DFT results

PBEsol run on monoclinic Ca2SnGeTe4 (P2/m) finished: calculated electronic band gap = 1.1 eV
MACE-MPA-0 (machine-learned potential) run on orthorhombic In3Al2P3Sb2 (Imm2) finished: formation energy per atom = -0.3 eV/atom
PET-MAD-S 1.6 (machine-learned potential) run on RhCu2Al3 (P-3m1) (remark: without LO-TO splitting) finished: highest phonon wavenumber at q = 0 (without LO–TO splitting) = 326 cm⁻¹
TASK run on tetragonal KMgAgTe2 (I-4m2) (remark: doubtful) finished: reciprocal of the direction-averaged inverse hole effective mass = 0.793 m₀
r²SCAN run on orthorhombic NbW3Si8 (Pmmm) finished: volume per atom = 14 Å3/atom
MS0 run on trigonal Pt3Ag2 (P-3m1) finished: volume per atom = 15 Å3/atom
MS1 run on cubic ScTiFe4 (F-43m) (remark: doubtful) finished: N(E) within ~0.2 eV of E_F = 0.550 states/eV per atom, spin polarization near E_F = -2.52 %, maximum local spin moment = 2.157 μB
LDA run on orthorhombic B2NP (Pmn21) finished: calculated electronic band gap = 0.4 eV
optB88-vdW run on orthorhombic FeBi2 (Pnnm) finished: net magnetization = 0.6 Bohr magnetons per atom
r2SCAN+D3(BJ) run on hexagonal Ga4Se3S (P63mc), +2.4% biaxial strain in the (0001) plane, other dimensions held (remark: without LO-TO splitting) finished: highest phonon wavenumber at q = 0 (without LO–TO splitting) = 318 cm⁻¹; vs experiment: unstrained Ga4Se3S (alloy, P-6m2): highest zone-centre phonon 324.9 cm⁻¹ (300 K, Raman scattering)
PBEsol run on monoclinic Ag4Ge2TeS5 (Cm) finished: formation energy per atom = -0.2 eV/atom
LDA run on tetragonal RbKH2Cl4 (I422) finished: bulk elastic modulus = 21 GPa
PBE0 run on rhombohedral Al3BP4 (R3m), on the lattice of Al3BAs4 finished: calculated smallest direct gap = 2.337 eV
rVV10 run on ZnSeSC2O6F6 (R3) finished: bulk elastic modulus = 18 GPa
r²SCAN run on monoclinic Cd2Sn2AsBiSb2 (C2) (remark: without LO-TO splitting) finished: highest phonon wavenumber at q = 0 (without LO–TO splitting) = 205 cm⁻¹
PBEsol run on trigonal Ba3HfTi2O9 (P-3m1) finished: C44 = 110.8 GPa, highest zone-center phonon frequency of the computed cell = 776.8 cm⁻¹, Voigt-Reuss-Hill Poisson ratio ν_VRH = 0.238, polycrystalline P-wave velocity = 6.789 km s⁻¹, transverse elastic wave velocity in the polycrystal = 3.979 km s⁻¹, θ_D from elastic constants = 557.2 K
PBEsol run on tetragonal KAgC2 (P4/mmm), -0.75% biaxial strain in the (110) plane finished: volume per atom = 23 Å3/atom
HSE06 run on rhombohedral SrCaS2 (R-3m) finished: calculated electronic band gap = 3.4 eV
HSE06 run on orthorhombic MoSe3 (Imma) finished: calculated electronic band gap = 0.0 eV
HSE06 run on cubic Co3Si (Pm-3m), -0.75% biaxial strain in the (111) plane finished: calculated electronic band gap = 0.0 eV; vs experiment: unstrained Co3Si (phase not stated): band gap 0 eV (metallic, no gap)
PBEsol run on Rb2Ca2PAs (P4mm) finished: static refractive index n(0) averaged over directions = 2.411
r²SCAN run on tetragonal LaRh2PtB (P4/mmm), on the lattice of YRh2PtB finished: N(E) within ~0.2 eV of E_F = 0.159 states/eV per atom
r2SCAN+D3(BJ) run on triclinic Si3GeTe4I4 (P1), -2.25% biaxial strain in the (010) plane, other dimensions held (remark: without LO-TO splitting) finished: highest phonon wavenumber at q = 0 (without LO–TO splitting) = 490 cm⁻¹
HSEsol run on rhombohedral Mg3ZnS2Se2 (R3m) finished: calculated electronic band gap = 3.0 eV